Crystal, Symmetry, Case, Functional, Remark, Result, expt.
KAlO2, P6_3/mmc, -, r²SCAN, -, ρ 3.660 g/cm³; average distance from each atom to its closest neighbor 2.125 Å; a 2.933 Å; c lattice constant 11.95 Å; average nearest-neighbor distance at the 6-coordinate Al site 1.958 Å, -
InGaS2Se, Cmc2_1, -, HSE06+D3(BJ), -, lowest zone-center optical phonon frequency (negative if imaginary) 41.48 cm^-1, -
HfRu2As2, I4/mmm, keeping the HfRu2P2 lattice, LDA, -, electronic density of states near the Fermi level (within about 0.2 eV) 0.333 states/eV per atom, -
NiAl, Imma, -, PBEsol+DMFT, -, max. long-lived d moment (PM state) 0.000 μ_B; largest instantaneous d-shell magnetic moment 0.952 μ_B; quasiparticle mass enhancement 1.155, -
Y2Se3, C2/m, -, LDA, without LO-TO splitting, highest phonon wavenumber at q = 0 (without LO–TO splitting) 226 cm^-1, -
Al2Te5, I4/m, keeping the In2Te5 lattice, r²SCAN, -, "calculated direct gap E_g,dir 1.688 eV", -
NbRu2Zn, Fm-3m, pressure: 10 GPa, HISS, without LO-TO splitting, highest phonon wavenumber at q = 0 (without LO–TO splitting) 232 cm^-1, -
Cu3Zn, P-6m2, -, PBEsol, -, ρ_ph(300 K) in the ab plane 3.736 micro-ohm cm; phonon-limited electrical resistivity ρ_c at 300 K 3.115 micro-ohm cm; electron-phonon mass enhancement parameter λ 0.230; electron mean free path at 300 K 23.43 nm, -
hcp Rh, P63/mmc, -, PET-OMAD-S (machine-learned potential), -, average volume per atom 13.5 A^3/atom, Rh (Fm-3m): volume 13.75 Å³/atom (diffraction)
Pd2B, C2/m, on the lattice of Ni2B, r²SCAN, without LO-TO splitting, highest phonon wavenumber at q = 0 (without LO–TO splitting) 901 cm^-1, -
Zr4Al5B3, P-6m2, -, r²SCAN, doubtful: the cell and its end members may not have kept one structure, energy relative to the composition-weighted average of ZrB2 and ZrAl2 in their P6/mmm forms 272.1 meV per atom, -
Zn3Cd2In2S8, F222, -1.2% biaxial strain in the (001) plane, HSEsol, -, average volume per atom 22.3 A^3/atom, -